| Formula | Space group | Case | Functional | Result | experiment |
|---|---|---|---|---|---|
| CdZn3Si4As8 | P1 | - | DFT-HSE06 | theoretical density 4.77 g/cm3; ΔE vs. competing phases 6 meV atom⁻¹ | - |
| FeSn(SeO3)2 | P6_3/mmc | - | r2SCAN+U+rVV10 | E_form -1.1 eV per atom | - |
| Mg5B4 | P-6m2 | - | DFT-r2SCAN | cell volume per atom 14 Å3/atom | - |
| Fe9Sn | C2/m | - | DFT-r2SCAN | theoretical density 8.24 g/cm3; ΔE vs. competing phases 26 meV atom⁻¹; cohesive energy 4.50 eV per atom; electronic density of states at the Fermi level N(EF) 0.61 per eV per atom | - |
| Cr4Ge3 | C2/m | - | DFT-r2SCAN | magnetic moment per atom 0.0 Bohr magnetons per atom | - |
| CoF3 | C2/c | - | DFT-HSE06 | E_form -2.2 eV per atom | CoF3 (R-3c): formation enthalpy -187 kcal/mol (single crystal, 298 K) |
| Na4Li2Cu4SiTe7 | C222_1 | (3 1 0) face | DFT-r2SCAN | surface energy per unit area 0.2 J/m² | - |
| Bi2MnTe4 (manganese bismuth telluride) | R-3m | - | DFT-HSE06 | calculated bandgap 1.1 eV | band gap 0.17 eV (single crystal, 30 K, infrared interband onset) |
| Li2Tc4O9 | C2/c | - | DFT-HSE06 | calculated Eg^dir 2.22 eV | - |
| BiMnO3 (bismuth manganite) | C2/c | transition: Curie | HSE06 fit to orders, Monte Carlo | Curie temperature from HSE06 energy mapping 348 K | Curie temperature 100 K (roughly, by magnetometry, on a single crystal) |
| Cu3Bi4 | P-3 | - | the learned potential PET-MAD, at its own relaxed structure and not DFT's | MLIP-relaxed volume 25.68 Å3/atom; E_f (MLIP energies, MLIP-relaxed geometries) 0.092 eV per atom; ML-potential decomposition energy (negative if stable, all structures relaxed with the same potential) 92 meV atom⁻¹ | - |
| Y2Cr2S5 | P2_1 | - | r2SCAN+rVV10 | magnetic moment per atom 0.0 Bohr magnetons per atom | - |
| Al(IO3)F2 | P6_3 | - | DFT-r2SCAN | theoretical density 3.52 g/cm3; ΔE vs. competing phases 61 meV atom⁻¹; cohesive energy 4.11 eV per atom | - |
| Mn2VTe5 | P-1 | - | r2SCAN+rVV10 | theoretical density 6.06 g/cm3; ΔE vs. competing phases 107 meV atom⁻¹; cohesive energy 3.44 eV per atom; electronic density of states at the Fermi level N(EF) 0.37 per eV per atom | - |
| BaFe2O3(OH)2·7H2O | P-1 | - | r2SCAN+U+rVV10 | calculated bandgap 3.5 eV | - |
| TiNb3VTe4 | Cm | - | DFT-r2SCAN | bulk modulus 62 GPa | - |